DFT (PBEsol) predicts that orthorhombic CoNi<sub>2</sub>Cu<sub>4</sub> (Immm) has a V/N of 10.9 A^3/atom.
MS0 predicts that monoclinic Cs<sub>6</sub>Li<sub>9</sub>SBr<sub>14</sub> (Cm) has a max. atomic spin moment m<sub>s</sub> of 0.471 μ_B.
rVV10 predicts that a niobium-on-tantalum substitution in trigonal ZrTaSe<sub>2</sub>Te<sub>2</sub> (P-3m1) (with 25% niobium) has a DOS within ~0.4 eV of E<sub>F</sub> of 0.429 states/eV per atom.
r²SCAN+D3(BJ)-ATM gives a neutral vacant arsenic site (site 1 of 2) in monoclinic Ga<sub>4</sub>AsSb<sub>3</sub> (Cm) (32-atom simulation cell, with respect to the elemental phases) a defect formation enthalpy ΔH<sub>f</sub> of 3.29 eV.
HISS gives the (110) surface of Sr4Mg3Ag (P4/mmm) (8.6 Å film) a WF of 2.76 eV.
DFT (PBEsol) gives Bi substituting for Sb in RbGaSbH (P3m1) (1 in 9) a calculated widest gap in the density of states around E<sub>F</sub> of 0.577 eV and a calculated gap between the highest occupied and lowest unoccupied levels of 0.577 eV.
DFT (r2SCAN) predicts that a copper-on-lead substitution in orthorhombic lead(II) zirconate (Imma) (1 in every 8 substituted) has a unit-cell parameter a of 5.854 Å, a b of 8.143 Å, a c of 5.823 Å, an average nearest-neighbor distance at the 5-coordinate dopant site of 2.353 Å and a relative change in volume per atom of -1.929 %.
PET-OMat-S (machine-learned potential) predicts that the (110) surface of Hf3FeRh2 (P4/mmm) (8.8 Å film) has a surface energy γ of 1.64 J m⁻².
hybrid DFT (HSE06) gives the (11-20) surface of ScTlGeCl6 (P312) (6.7 Å film) a mean distance to the closest neighbouring atom of 2.450 Å, a film thickness (nucleus to nucleus) of 5.818 Å and a minimum interatomic distance of 2.271 Å.
DFT (r2SCAN) predicts that a neutral vacant strontium site in tetragonal SrCuSi<sub>3</sub> (I4mm) (calculated in a cell of 25 atoms) has an average nearest-neighbor outward relaxation at the defect site of -0.040 Å and a largest displacement of a host atom of 0.092 Å.
DFT (r2SCAN) gives rhombohedral Ga<sub>7</sub>Te<sub>10</sub> (R32) a formation energy per atom of -0.41 eV atom⁻¹. When it is measured, the formation enthalpy is -958 kJ/mol (relying on a tabulated enthalpy of Ga₂Te₃, at 298 K, by the electromotive force method).
PET-OMat-S (machine-learned potential) predicts that monoclinic Ba<sub>2</sub>CaMgN<sub>8</sub> (C2) has a formation energy per atom of -0.37 eV atom⁻¹.